Simulation summary

1. scandium silicide ScSi2 [I4_1/amd]: r2SCAN meta-GGA V/N 17 Å³ per atom; vs lab value: ScSi2 (P6/mmm): volume = 15.02 Å³/atom (diffraction)